PBEsol predicts that a (110) film of MoIr (about 10 Å thick ({100} on the underlying cubic axes), with Co for the outermost Ir) has a calculated band gap of 0.00 eV. MS1 gives ErRbO2 (R-3m) a largest spin moment on one atom of 2.883 μB. r2SCAN gives Rh2Au2Ge2Se7S (Cm) an energy of mixing from AuRhGeS4 and AuRhGeSe4 in the Imma structure of 3.865 meV/atom. r2SCAN predicts that neutral Ga_{As} (next to 4 Ga) in Ga2BAs3 (I-4m2) (54-atom cell) has a mean outward shift of the defect site's first shell of neighbours of -0.021 Å and a largest shift of a host atom of 0.114 Å. PBEsol predicts that neutral Va_{Pt} in InPtZr6 (Pm-3) (32-atom cell) has a density of states within about 0.4 eV of the Fermi level of 1.049 states/eV per atom. r2SCAN-L gives a (110)-oriented surface of IrLi4O5 (I4/m) (9.4 Å film) (remark: doubtful: it includes the strain energy of another functional's geometry) a surface energy of 0.60 J/m2. MACE-MPA-0 (machine-learned potential) predicts that the (110) surface of YB6 (Pm-3m) (5.8 Å film) has a surface energy of 2.17 J/m2. HSE06 gives Ga4S4TeSe (Imm2) a volume of 25.7 Å³/atom. PET-MAD-S 1.6 (machine-learned potential) gives a (100)-oriented surface of Zn2Au2La (I4/mmm) (6.1 Å film) a surface energy of 1.18 J/m2. PET-OMat-S (machine-learned potential) predicts that Ni6Nb2Ta5 (R-3m) has a lowest optical phonon at the zone centre (negative if imaginary) of 79.49 cm⁻¹. MACE-MPA-0 (machine-learned potential) gives NbTi2Sb (P4/mmm) a volume of 18.3 Å³/atom. r2SCAN+rVV10 predicts that neutral Va_{Co} in Cu3Co3S8 (R-3m) (28-atom cell, from the pure elements) has a formation energy of 3.30 eV. r2SCAN+rVV10 predicts that B8 AlAs has a density of states within about 0.4 eV of the Fermi level of 0.176 states/eV per atom. vdW-DF-cx gives L12 Ni3Cr a density of states within about 0.4 eV of the Fermi level of 1.205 states/eV per atom, a spin polarisation near the Fermi level of 65.00 % and a largest spin moment on one atom of 1.974 μB. HSE06 gives the (010) surface of Hg2Zn3Se4Te (R3m) (6.3 Å film) a calculated band gap of 1.95 eV. PBEsol gives the (110) surface of TaCoNiAl (F-43m) (8.3 Å film) a calculated band gap of 0.00 eV. r2SCAN predicts that neutral Sn_{Te} (site 2 of 3) in ordered Sn0.8Ge0.2Te (C2/m) (30-atom cell, from the pure elements) (remark: doubtful: the cells may differ in a second way, such as a distortion that only some of them made, so their differences needn't come from the stated change) has a formation energy of 1.17 eV. HSE06 predicts that Mn_{Mg} in ringwoodite (Mg2SiO4) (1 in 16) has a calculated widest gap near the Fermi level of 4.626 eV, a calculated gap between filled and empty levels of 4.626 eV, a net spin moment of the cell of 5 μB and a largest spin moment on one atom of 4.367 μB. When undoped Mg2SiO4 (forsterite, Pnma) is measured, the band gap is 8.7 eV (300 K, normal-incidence specular reflectance). r2SCAN gives the (010) surface of CaMg5Ag2 (Immm) (13.0 Å film) a mean distance to the nearest neighbour of 2.848 Å, a distance between the film's outermost nuclei of 12.10 Å and a shortest distance between two atoms of 2.712 Å. MS-PBEl gives NiTiGe half-Heusler a calculated band gap of 0.63 eV. r2SCAN gives a (11-20)-oriented surface of Ga2Pt2CaBa (P-3m1) (6.6 Å film) a surface energy of 0.91 J/m2. HSE06 predicts that ZnMoO4 (P21/c) has a volume of 26.3 Å³/atom. Measurements on ZnMoO4 (P-1) find a volume of 14.27 Å³/atom (diffraction). HSE06 gives a (010)-oriented surface of AlZn5Cu6 (Cmmm) (18.9 Å film) a calculated band gap of 0.00 eV. HSE06 gives a neutral B interstitial in Y8PtSe3S4 (R-3m) (32-atom cell, from the pure elements) (remark: doubtful: it includes the strain energy of another functional's geometry) a formation energy of 2.58 eV. r2SCAN gives a neutral Si vacancy in Ba3SiO (Pnma) (40-atom cell) a mean outward shift of the defect site's first shell of neighbours of 0.054 Å and a largest shift of a host atom of 0.199 Å. HSE03 gives the (100) surface of InAl2As2Sb (I-4m2) (10.6 Å film) an electron affinity of 4.18 eV. r2SCAN predicts that Y6AsBi5 (C2/m) has a density of states within about 0.4 eV of the Fermi level of 0.129 states/eV per atom. r2SCAN+SOC gives Al3NbTi2 (Cmmm) a density of states within about 0.4 eV of the Fermi level of 0.630 states/eV per atom. HSE06 gives a (010)-oriented surface of TiCaF6 (C2/m) (11.6 Å film) an ionization energy of 10.30 eV. r2SCAN predicts that the (100) surface of ScMnRuSi2 (I-4m2) (3.9 Å film) has a surface energy of 1.95 J/m2. r2SCAN predicts that a (101)-oriented surface of Au4VSc (P4/mmm) (12.8 Å film) has a net magnetic moment of 0.44 μB/atom. rSCAN predicts that PtSnS2Se2 (C2/m) has a mean electron effective mass of 0.66 m_e.